First-principles data

gold [Im-3m, no. 229], (110) slab, thickness t = 11.5 Å; DFT-PBE; DOS near E_F (about ±0.2 eV): 0.307 states/eV per atom
SnGeO4 [Cmmm], (100) surface, 6.5 Å film; PET-MAD-S 1.6 (machine-learned potential); E_surf: 1.10 J/m^2
rhombohedral bismuth [R-3m, no. 166], (10-11) slab, thickness t = 18.9 Å; DFT-PBE; mean nearest-neighbour (NN) spacing: 3.101 Å; slab thickness d between the centres of the outermost atoms: 17.29 Å; min. internuclear distance: 3.097 Å
WZ indium(III) arsenide, (10-10) slab, thickness t = 14.9 Å; DFT-r2SCAN; EA: 4.36 eV [measured: InAs (F-43m): electron affinity = 4.9 eV]
Ge5SiAsP5, sheet; DFT-PBE (remark: doubtful); EA: 4.17 eV
LaCoNi4 [Cmmm]; DFT-r2SCAN; DOS near E_F (about ±0.4 eV): 0.809 states/eV per atom; degree of spin polarisation around E_F: -60.65 %; maximum spin magnetic moment on a single atom: 1.781 μB
YVSi2 [Pmc2_1, no. 26], (010) slab, thickness t = 10.7 Å; DFT (LDA); workfunction: 3.00 eV
Hf3CN2 [P-3m1, no. 164]; optB88-vdW; DOS near E_F (about ±0.4 eV): 0.251 states/eV per atom
platinum dibismuthide [I4/mmm, no. 139], (100) slab, thickness t = 5.1 Å; DFT-PBE; E_surf: 0.60 J/m^2
WSSe [P-3m1], sheet, 2 layers; HSEsol; EA: 3.36 eV
Ba2ZnTeO6 [Fm-3m, no. 225]; DFT-PBEsol; modulus of rigidity (Hill average): 62.05 GPa; E_VRH: 160.9 GPa; C11: 179.4 GPa; C12: 108.4 GPa; C44: 90.13 GPa; Poisson's ratio from the Hill-averaged bulk and shear moduli: 0.297
Se [P3121], Br substituting for Se, 1 in 27; PBE+D3(BJ); unit-cell edge length a: 4.045 Å; lattice parameter c: 5.208 Å; average nearest-neighbor distance at the 2-coordinate dopant site: 2.693 Å; relative change in volume per atom: 0.489 %